First-principles data

## chalcopyrite CdGeP2 (I-42d), Na substituting for Cd, 1 in 10
DFT-LDA results
remark: doubtful: it includes the strain energy of another functional's geometry
energy of substitution: 0.94 eV

## monoclinic Al2B4N5As (Cm), substitutional Ga impurity at the Al site (site 1 of 2), site fraction 1/8
DFT-LDA results
theoretical gap between the highest occupied and lowest unoccupied levels: 0.000 eV

## orthorhombic scandium copper zirconium selenide ScCuZrSe4 (Imma), neutral Se vacancy (next to 1 Cu, 2 Sc and 1 Zr), vs. pure elements, 28 atoms/cell
DFT (r2SCAN) results
remark: doubtful
energy of formation: 3.70 eV

## spinel Sn3N4 (Fd-3m)
PET-MAD-S 1.6 (machine-learned potential) results
empirically predicted hardness H_V: 15.51 GPa
polycrystalline longitudinal elastic wave velocity v_l: 6.604 km s⁻¹
transverse wave speed c_T in a polycrystalline solid: 3.721 km s⁻¹
Debye temperature Θ_D from the average sound velocity: 521.8 K
experiment: Vickers hardness 11 GPa (load 1 N)

## monoclinic intermetallic Fe2Pt5Ni3 (C2/m)
DFT (r2SCAN) results
net magnetic moment μ: 1.09 Bohr magnetons per atom

## trigonal strontium osmium oxide Sr2OsO6 (P-3), substitutional Y impurity at the Sr site, site fraction 1/6
DFT (r2SCAN) results
a-axis lattice constant: 5.483 angstrom
c-axis lattice parameter: 4.356 angstrom
mean distance between the dopant and its 12 nearest neighbours: 2.745 angstrom
relative change in volume per atom: -0.885 %

## monoclinic La6AsP2Se3 (C2/m), neutral P-on-Se antisite defect (site 1 of 2), vs. pure elements, 36 atoms/cell
DFT (r2SCAN) results
energy of formation: 0.89 eV

## NbW3S3Se5 (Pm), As substituting for S (site 2 of 3), 1 in 6
mTASK results
mean density of states in a window of roughly ±0.4 eV centred on E_F: 0.325 states/eV per atom

## FeAsTe (P21/c)
hybrid DFT (HSE06) results
theoretical band-gap energy: 1.65 eV

## monoclinic CuB2C8N8 (C2/m)
PBEsol+D3 results
net magnetic moment μ: 0.05 Bohr magnetons per atom

## iron silicide Fe10Si, thin film exposing the (100) face, around 10 Å in thickness
optPBE-vdW results
net magnetic moment μ: 2.08 Bohr magnetons per atom

## monoclinic intermetallic Fe4Pt2Pd5Ni5 (Cm)
OFR2 results
remark: doubtful: it includes the strain energy of another functional's geometry
formation energy from the elements: -0.10 eV atom⁻¹

## orthorhombic intermetallic Sc6ZnAl5 (Cmmm), (010) facet, t_film = 7.1 Å
DFT (r2SCAN) results
surface energy γ: 1.44 J/m^2

## tetragonal cesium copper gold bromide Cs2CuAuBr6 (I4/mmm), (100) facet, t_film = 15.1 Å
HISS+SOC results
electron affinity: 4.95 eV

## Hf4ZrC2N3 (C2/m), (100) surface, 9.3 Å film
DFT (PBEsol) results
work function: 3.85 eV

## trigonal rhodium nickel telluride RhNi2Te6 (P-31m), (10-10) facet, t_film = 11.6 Å
vdW-DF3-opt1 results
theoretical band-gap energy: 0.00 eV